First-principles data

Calculations on Na2AgN in #123 with DFT-PBEsol yield a volume of 23.3 Å3/atom. Calculations on YInSnMoS8 in I-4m2 (at 3 GPa) with PET-MAD-S 1.6 (machine-learned potential) yield a volume of 24.2 Å3/atom. Experiment gives CdSO4 (Pmn21) at ambient pressure a volume of 12.12 Å³/atom (diffraction). With DFT-PBEsol, we obtain for CdSO4 (cadmium sulphate) in #216 (pressurized to 1.5 GPa) a volume of 23.3 Å3/atom. Experimentally, BiOI (P4/nmm) has a volume of 24.34 Å³/atom (295 K, diffraction). With RPBE+D3, we obtain for tetragonal BiOI in P4/nmm a volume of 25.6 Å3/atom. With DFT-r2SCAN, we obtain for SnIn2AgAu4 in #25 a volume of 20.7 Å3/atom. Calculations on In7P5As2 in #160 (uniaxial strain ∥ [0001]: +1.2%) with DFT-PBEsol yield a volume of 26.4 Å3/atom. With DFT (LDA), we obtain for Cs2TeI6 in Fm-3m (+2% uniaxial strain along [111]) a volume of 41.0 Å3/atom. As measured, Si (Fd-3m) has a volume of 20.02 Å³/atom (diffraction). With MACE-MPA-0 (machine-learned potential), we obtain for β-tin silicon a volume of 15.2 Å3/atom. With PET-OMat-S (machine-learned potential), we obtain for W3TaTi2 in #156 (+0.8% isotropic strain within the (0001) plane) a volume of 16.7 Å3/atom. With PET-OMat-S (machine-learned potential), we obtain for Cr3Na3GeO8 in #10 a volume of 11.4 Å3/atom. With PET-MAD-S 1.6 (machine-learned potential), we obtain for PdPtIr2Si4 in #6 a volume of 14.5 Å3/atom. Calculations on NbTiN2 in #10 with PET-OMat-S (machine-learned potential) yield a volume of 10.3 Å3/atom.